Computed values

Calculations on hexagonal In2GaAlO6 (P-6m2) with PBE0@PBE yield a computed band gap of 4.18 eV.

With GFN1-xTB (tight binding), we obtain for tetragonal InGa2P3 (I-4m2) (-1.2% uniaxial strain along [100]) an energy relative to the unstrained cell of 1.022 meV/atom and a uniaxial stress, positive in tension of -1.172 GPa.

Calculations on monoclinic Si2GeN4 (P2_1/m) with PBEsol yield a computed smallest direct gap of 3.775 eV.

Calculations on orthorhombic Ta2Nb3C5 (Immm) with PBEsol yield a volume of 11.0 Å³/atom.

Calculations on A15 V3Ga (Pm-3n) with PBEsol yield a volume of 13.3 Å³/atom.

Calculations on Ti2HfO5 (Cm) (-2.4% biaxial strain in the (001) plane) with PBE (remark: doubtful: it includes the strain energy of another functional's geometry) yield an energy relative to the unstrained cell of 30.47 meV/atom.

Calculations on triclinic CuSc2Al3O8 (P1) with MACE-MPA-0 (machine-learned potential) (remark: doubtful) yield a shear modulus (Hill average) of 74.15 GPa, a Young's modulus (Hill average) of 193.7 GPa, a Poisson's ratio (Hill average) of 0.306, a longitudinal speed of sound in a polycrystal of 8.214 km/s, a transverse speed of sound in a polycrystal of 4.343 km/s and an elastic Debye temperature of 651.2 K.

Calculations on hcp Fe (+1.5% biaxial strain in the (0001) plane) with PBE yield a density of states within about 0.2 eV of the Fermi level of 1.282 states/eV per atom, a mean Fermi velocity of 3.516 10⁵ m/s, an energy relative to the unstrained cell of 8.252 meV/atom and a mean in-plane stress, positive in tension of 8.943 GPa.

Calculations on orthorhombic Sn11VO24 (Pmm2) with r2SCAN (remark: doubtful) yield a density of states within about 0.4 eV of the Fermi level of 0.065 states/eV per atom and a spin polarisation near the Fermi level of 56.67 %.

With PET-OMat-S (machine-learned potential), we obtain for tetragonal NiGa2Te4 (P-42m) a volume of 29.7 Å³/atom.

Calculations on hexagonal Ti2Al3C4 (P6_3/mmc) with PET-MAD-S 1.6 (machine-learned potential) yield a volume of 10.8 Å³/atom.

With PBEsol, we obtain for monoclinic PtCuAl2 (P2/m) (-3% biaxial strain in the (001) plane) a longest distance from Pt to its first shell of neighbours of 2.811 Å and a strain normal to the (001) plane of 3.068 %.

With PBEsol, we obtain for BaZn (Pm-3m) a lattice constant a of 3.989 Å, a density of 5.304 g/cm³ and a mean distance to the nearest neighbour of 3.454 Å. Measurements on BaZn (Pm-3m) find a = 4.09 Å (CsCl type).

With SevenNet-l3i5 (machine-learned potential), we obtain for hexagonal MgCo6Si6 (P6/mmm) a bulk modulus of 192 GPa.

Calculations on wurtzite GaN (P63mc) with LDA yield an elastic constant C33 of 410.8 GPa, an elastic constant C44 of 96.32 GPa, a Poisson's ratio (Hill average) of 0.265, a Vickers hardness (empirical estimate) of 17.10 GPa, a longitudinal speed of sound in a polycrystal of 7.512 km/s and a transverse speed of sound in a polycrystal of 4.251 km/s. Experimentally, it has a C33 of 393.8 GPa (wurtzite, 0 K, through-thickness acoustic resonance), a C44 of 105 GPa (wurtzite, single crystal, bulk), a Poisson's ratio of 0.255 (isotropic average of measured elastic constants), a microindentation hardness of 10.2 GPa (wurtzite), a longitudinal speed of sound of 8 km/s (wurtzite) and a transverse speed of sound of 4.444 km/s (single crystal, average of measured single-crystal elastic constants).

Calculations on trigonal In2Ga2SSe3 (P3m1) with SCAN (remark: doubtful: it includes the strain energy of another functional's geometry) yield an energy of formation of -0.61 eV/atom.

With SevenNet-0 (machine-learned potential), we obtain for Ti2NbN3 (P-3m1) (+1.2% biaxial strain in the (0001) plane) a volume of 10.2 Å³/atom.

Calculations on MnB4 (Pnnm) (no spin) with LDA yield a computed band gap of 0.00 eV.

With PBE+U, we obtain for rhombohedral K4CdNi3F12 (R-3m) a volume of 15.6 Å³/atom.

Calculations on an ultrathin sheet of NbSnS4 (+1.5% uniaxial strain in its plane, at right angles to a shortest lattice vector, other dimensions held) with PBE yield a density of states within about 0.2 eV of the Fermi level of 0.456 states/eV per atom.

With LDA, we obtain for triclinic YSc2AlN4 (P1) a volume of 11.3 Å³/atom.

With PBEsol, we obtain for YCuOS (Pmm2) (+2.4% biaxial strain in the (001) plane) a longest distance from S to its first shell of neighbours of 2.369 Å.

With vdW-DF-cx, we obtain for tetragonal Mn2NiGaN (P4/mmm) (+1.8% shear strain between [001] and [100]) a density of states within about 0.2 eV of the Fermi level of 0.573 states/eV per atom, a spin polarisation near the Fermi level of -2.01 %, a largest spin moment on one atom of 1.599 μB, an energy relative to the unstrained cell of 0.660 meV/atom and a shear stress of 1.125 GPa.

With PBEsol, we obtain for NbP (I41md) an energy of formation of -1.11 eV/atom.

Calculations on tetragonal Ga2AlAs3 (I-4m2) with PBE yield a computed band gap of 0.63 eV.

Calculations on monoclinic Pb6SeTe5 (C2/m) (+2.4% biaxial strain in the (100) plane) with PBE yield a longest distance from Te to its first shell of neighbours of 3.346 Å.

Calculations on tetragonal TaW4Ru3 (P4/mmm) with WC yield a density of states within about 0.2 eV of the Fermi level of 0.905 states/eV per atom.

Calculations on GeScGaSe4 (I-4m2) with r2SCAN yield a density of states at the Fermi level of 0.238 states/eV per atom.

Calculations on EuReC2 (Cmcm) with PBE+U yield a lattice constant a of 3.465 Å, a lattice constant b of 12.47 Å and a lattice constant c of 5.938 Å.

Calculations on tetragonal TiW2N3 (I4/mmm) (on the lattice of ZrW2N3) with r2SCAN yield a density of states within about 0.2 eV of the Fermi level of 0.535 states/eV per atom.

With rev-vdW-DF2, we obtain for a sheet of GaTe (-0.75% biaxial strain in its plane) a computed band gap of 1.45 eV.

Calculations on monoclinic MgCdZnO3 (Cm) (+1% biaxial strain in the (001) plane) with r2SCAN yield a volume of 13.4 Å³/atom.